Calculated properties

Crystal	Symmetry	Case	Functional	Remark	Result	experiment
orthorhombic KAuTe₅	Ibam	-	MACE-MPA-0+D3(BJ) (machine-learned potential)	doubtful: it relaxed to a cell whose proportions differ from the given one's by over 8%	G_Hill 7.17 GPa; E_VRH 19.69 GPa; Poisson's ratio (Hill) 0.373; isotropic aggregate VP 2.338 km s⁻¹; S-wave velocity of the polycrystalline material 1.051 km s⁻¹; θD^el 111.2 K	-
monoclinic Ta₄WTi₂C₇	Cm	-	PET-OMAD-S (machine-learned potential)	-	lowest optical phonon frequency at Γ (imaginary shown as negative) 81.38 cm^-1	-
Rb2PtH4	I4/mmm	on the lattice of K2PtH4	GGA-PBEsol	-	C33 46.85 GPa; C44 9.20 GPa; Poisson's ratio (Hill) 0.395; isotropic aggregate VP 2.704 km s⁻¹; S-wave velocity of the polycrystalline material 1.127 km s⁻¹; θD^el 146.0 K	-
rhombohedral HfZrC₂	R-3m	+1.5% shear deformation between [1-100] and [0001]	r²SCAN	-	DOS near EF (about ±0.2 eV) 0.126 states/eV per atom	-
rhombohedral AgLaTe₂	R-3m	-	HSE06@PBE	-	computed lowest direct bandgap 2.643 eV	-
monoclinic NaAg₄I₅	C2/m	-	GGA-PBE	-	density ρ 5.998 g/cm³; average nearest-neighbor distance 3.065 Å; a-axis lattice constant 14.58 Å; unit-cell parameter b 4.410 Å; unit-cell parameter c 10.79 Å; conventional-cell β 119.6 °	-
kalsilite (KAlSiO₄)	P6₃	-2% biaxial strain parallel to (0001)	GGA-PBE	-	strain energy per atom 4.173 meV atom⁻¹; average of the two in-plane principal stresses (tension taken as positive) -2.373 GPa	-
hexagonal Ru₃Pt	P-6m2	-0.5% biaxial strain parallel to (0001)	PET-MAD-S 1.6 (machine-learned potential)	-	volume 13.9 Å³/atom	-
orthorhombic Sn₂GeSiO₈	Cmm2	-	SCAN	doubtful: it includes the strain energy of another functional's geometry	E_f -2.08 eV/atom	-
orthorhombic Zr₂SiGe	Pmmm	-	r²SCAN	-	DOS near EF (about ±0.2 eV) 0.355 states/eV per atom; average vF 4.772 10⁵ m/s	-
trigonal HfTi₂Mo₃N₆	P3m1	-	DFT-LDA	-	E_f -1.58 eV/atom	-
trigonal NbCo₂	P-3m1	-	GGA-PBEsol	-	density ρ 9.018 g/cm³; average nearest-neighbor distance 2.484 Å; a-axis lattice constant 2.643 Å; unit-cell parameter c 6.413 Å; average distance from the Nb site to its 12 nearest neighbors 2.693 Å	-
rhombohedral NaBiSSe	R3m	-	revPBE+D3(BJ)	-	computed bandgap energy 1.36 eV	-
Au2Pb	Fd-3m	-	GGA-PBEsol	-	volume 21.0 Å³/atom	volume = 20.75 Å³/atom (diffraction)
trigonal CrBr₂ (chromium(II) bromide)	P-3m1	at a pressure of 3 GPa	r²SCAN+rVV10	-	DOS near EF (about ±0.2 eV) 1.122 states/eV per atom; average vF 1.693 10⁵ m/s; spin polarization near the Fermi level 100 %; largest atomic spin magnetic moment 3.643 Bohr magnetons	-
tetragonal HfZrNbN₃	I4mm	+1.6% biaxial strain parallel to (001)	PET-MAD-S 1.6 (machine-learned potential)	-	volume 11.9 Å³/atom	-
tetragonal LaBiAl₂O₆	P4/mmm	-	PBE0@PBE	-	computed lowest direct bandgap 5.302 eV	-
monoclinic Sc₂Cd₃SnO₈	Cm	+1% uniaxial strain parallel to [001]	r²SCAN	-	hole conductivity effective mass (directional harmonic mean) 3.589 m_e; strain energy per atom 0.385 meV atom⁻¹; uniaxial stress (tension positive) 1.011 GPa	-
monoclinic CuZr	Cm	-	DFT-LDA	-	DOS near EF (about ±0.2 eV) 1.002 states/eV per atom	-
monoclinic ScAl₃N₄	Cm	+1% biaxial strain parallel to (100)	vdW-DF2	-	computed bandgap energy 3.64 eV	-
orthorhombic SrPbZrTiO₆	Pmm2	+3% [001] uniaxial strain, lateral dimensions fixed	HSE	-	computed bandgap energy 3.71 eV	-
rhombohedral LaErPAs	R3m	-	r²SCAN	-	net spin moment 0.73 μB per atom	-
chalcopyrite copper gallium diselenide	-	+0.5% uniaxial strain parallel to [001]	PBEsol+D3(BJ)	-	lowest optical phonon frequency at Γ (imaginary shown as negative) 56.17 cm^-1	-
trigonal InB₂PAs₂	P3m1	-	HSE	-	computed lowest direct bandgap 0.964 eV	-
IrPtCu9Al	Imm2	-3% biaxial strain in the (001) plane	DFT-LDA	-	DOS near EF (about ±0.4 eV) 0.388 states/eV per atom; strain energy per atom 10.82 meV atom⁻¹; average of the two in-plane principal stresses (tension taken as positive) -5.318 GPa	-
rhombohedral AlInGa₂O₆	R3	same cell size and shape as ScInGa₂O₆	GGA-PBEsol	-	average nearest-neighbor distance 1.983 Å; average distance from the Al site to its 6 nearest neighbors 1.974 Å	-
monoclinic GeSi₅	C2/m	-1% uniaxial strain parallel to [010]	PET-OMAD-S (machine-learned potential)	-	volume 20.3 Å³/atom	-
MnFe2Ni2	P4/mmm	-0.75% uniaxial strain along [001]	PET-OMat-S (machine-learned potential)	-	strain energy per atom 0.276 meV atom⁻¹; uniaxial stress (tension positive) -1.032 GPa	-
monoclinic CoPd₂Fe	P2/m	-	EAM (force field)	-	G_Hill 58.03 GPa; E_VRH 157.6 GPa; Poisson's ratio (Hill) 0.358; isotropic aggregate VP 5.054 km s⁻¹; S-wave velocity of the polycrystalline material 2.377 km s⁻¹; θD^el 336.6 K	-
tetragonal CeLaCo₂Si₂	P4mm	+1% biaxial strain parallel to (001)	GGA-PBE	-	largest atomic spin magnetic moment 0.508 Bohr magnetons	-
Fe2CoNi	P4/mmm	-1% biaxial strain in the (001) plane	GGA-PBEsol	-	lattice strain perpendicular to the (001) planes 1.694 %	-
cubic Cs₂TlBiCl₆	Fm-3m	-	GGA-PBEsol	-	volume 36.1 Å³/atom	-